Computed values

## orthorhombic ZrGeO₄ (space group Pmn2₁)
MS2 results
effective mass of electrons: 0.37 m_e

## β-SrSi₂ (space group I4₁/amd), under biaxial strain of +1.5% in the (001) plane, other dimensions fixed
revTPSS results
mean density of states in a window of roughly ±0.2 eV centred on E_F: 0.284 states/eV per atom

## rock-salt NbC (space group Fm-3m)
WC results
atomic volume: 11.1 Å³/atom
expt.: volume = 11.16 Å³/atom (diffraction)

## orthorhombic Co₂Ge (space group Pnma)
GGA-PBEsol results
net magnetization: 0.24 Bohr magnetons per atom

## rhombohedral TaVCSi (space group R3m), ε_biax = +1.2% in the (0001) plane
MACE-MPA-0 (machine-learned potential) results
strain energy E_s: 2.934 meV per atom
average in-plane stress (tensile positive): 2.988 GPa

## tetragonal Cr₄ZnCuO₈ (space group I4̄m2), ε_biax = +3.6% in the (100) plane
GGA-PBEsol results
remark: doubtful
strain perpendicular to the (100) plane: -3.537 %

## orthorhombic ordered W₀.₅Mo₀.₅N (space group Pnnm), ε_biax = +1.6% in the (001) plane
PET-OMat-S (machine-learned potential) results
strain energy E_s: 11.16 meV per atom
average in-plane stress (tensile positive): 10.76 GPa

## hexagonal Ga₂Li₃Ag₃ (space group P6̄m2), keeping the Ag₃Cu₃Ga₂ lattice
GGA-PBEsol results
calculated band gap: 0.00 eV

## Pd
r²SCAN results
atomic volume: 15.0 Å³/atom
expt.: volume = 14.71 Å³/atom (diffraction)

## cubic ZrBaO₃ (space group Pm3̄m), initially P4mm
GGA-PBEsol results
crystallographic density D_x: 6.285 g cm⁻³
average nearest-neighbor distance: 2.263 angstrom
length of lattice vector a: 4.181 angstrom
minimum distance from Zr to any other atom: 2.090 angstrom
expt.: density = 6.24 g/cm³ (cubic perovskite), a = 4.182 Å (cubic perovskite)

## trigonal ordered In₀.₅Ga₀.₅N (space group P3m1), keeping the InAlN₂ lattice
GW (G0W0@PBE) results
calculated smallest direct gap: 1.052 eV
expt.: In0.5Ga0.5N (alloy, wurtzite, P63mc): band gap = 1.75 eV (film, 295 K, optical absorption)

## hexagonal MnLi₃Na₃O₄ (space group P6₃mc)
PBE+U results
largest on-site spin moment: 4.470 Bohr magnetons